Simulation summary

Calculations on Ga1 In1 N1 Sb1 (R3m) with MACE-MPA-0 (machine-learned potential) yield an incompressibility of 55 GPa.
With PBE, we obtain for the beta1-NiZn(110) surface (7.7 Å thick film) a calculated E_gap of 0.00 eV.
Calculations on TiGeSi2N4O2 (P1) with GW (G0W0@PBE) yield a calculated E_gap of 4.76 eV.
Calculations on LaLu2YO6 (Pm) with PBEsol yield an incompressibility of 144 GPa.
Experimentally, In1 Se1 (R3m) has a work function of 4.5 eV ((001) face, XPS secondary-electron cutoff). Calculations on the In1 Se1(010) surface (Pnnm) (11.1 Å thick film) with SCAN yield a vacuum work function of 4.32 eV.
With LDA, we obtain for the Ag1 Cu2 Sn1(001) surface (Cmcm) (6.6 Å thick film) (remark: doubtful) a D(E) averaged from about 0.2 eV below to about 0.2 eV above EF of 0.373 states/eV per atom.
Calculations on a Sn_As center (site 2 of 2) in As2 B5 N3 (R3m) (x_Sn = 25%) with GFN1-xTB (tight binding) yield a D(E) averaged from about 0.4 eV below to about 0.4 eV above EF of 0.150 states/eV per atom.
Calculations on a Cl_Se center (next to 2 Hf and 1 Ti) in a sheet of Hf1 Se4 Ti1 (x_Cl = 4.17%) with PBE yield a vacuum work function of 5.16 eV.
With PBEsol, we obtain for Ge1 O8 Si1 Sn1 Ti1 (P1) a formation energy per atom of -2.21 eV/atom.
Experiment gives O5 Ta2 (phase not stated) an electron affinity of 3.3 eV. Calculations on the O5 Ta2(010) surface (Cmmm) (19.7 Å thick film) with HSE06@PBE yield a conduction band minimum below the vacuum level of 4.07 eV.
Calculations on a neutral Vac_Si center (site 4 of 8) in C7 Ge1 Si8 (Pm) (32-atom supercell, referenced to the pure elements) with optB88-vdW (remark: doubtful: it includes the strain energy of another functional's geometry) yield a formation energy E_f of 4.68 eV.
With r2SCAN, we obtain for NbW2MoSi8 (Cmmm) a D(E) averaged from about 0.4 eV below to about 0.4 eV above EF of 0.222 states/eV per atom.